Hg2OTe (No. 8) was studied in PBEsol, where its mean atomic volume equals 23.7 Å³/atom.

Within MACE-MPA-0 (machine-learned potential), the Ba-In compound Ba5In (No. 123) (-2.4% (100) biaxial strain) is found to have a mean atomic volume of 53.3 Å³/atom.

Al3AsInSb3 (No. 8) (under 3 GPa) was studied in HSE06, where its mean atomic volume equals 27.5 Å³/atom.

rock-salt CdSe was studied in AM05, where its mean atomic volume equals 22.5 Å³/atom. Experimentally, CdSe (P63mc) has a volume of 28.05 Å³/atom (diffraction).

the Ta-V-Nb-Ru compound TaVNbRu (No. 99) was studied in optB88-vdW, where its mean atomic volume equals 15.9 Å³/atom.

In2Te5 (I4/m) (-1.5% biaxial strain in the (001) plane) was studied in r²SCAN, where its mean atomic volume equals 35.2 Å³/atom. When unstrained In2Te5 (C2/c) is measured, the volume is 35.19 Å³/atom (diffraction).

Within r²SCAN, the Lu-Zr-Ag compound Lu2Zr2Ag (No. 139) is found to have a mean atomic volume of 23.7 Å³/atom.

Cu3Sn (Pm-3m) was studied in LDA, where its mean atomic volume equals 13.4 Å³/atom. Measurements on Cu3Sn (Cmcm) find a volume of 14.27 Å³/atom (293 K, diffraction).

MgPtZn (Pm) was studied in HISS, where its mean atomic volume equals 15.4 Å³/atom.

BMg3N3 (No. 194) (ε_[1-100] = +3%, uniaxial) was studied in PET-OMat-S (machine-learned potential), where its mean atomic volume equals 12.8 Å³/atom. Experimentally, unstrained BMg3N3 (P63/mmc) has a volume of 12.46 Å³/atom (diffraction).

Within PBEsol, the chromium arsenide CrAs2 (No. 12) is found to have a mean atomic volume of 14.7 Å³/atom.

Within LDA, the copper chromium sulfide Cu2CrS4 (No. 111) is found to have a mean atomic volume of 18.5 Å³/atom.

Within r²SCAN+SOC, the Ca-Ag compound CaAg (No. 63) is found to have a mean atomic volume of 26.8 Å³/atom. In experiments on it, the volume is 27.05 Å³/atom (diffraction).

the Ir-Al compound IrAl (No. 123) was studied in PET-OMat-S (machine-learned potential), where its mean atomic volume equals 13.7 Å³/atom.

Within LDA, the Zr-Ti-Pt compound ZrTiPt (No. 107) is found to have a mean atomic volume of 17.0 Å³/atom.

the Au-Ag-Zn compound Au2AgZn (No. 123) (under 3 GPa) was studied in BLYP, where its mean atomic volume equals 17.7 Å³/atom.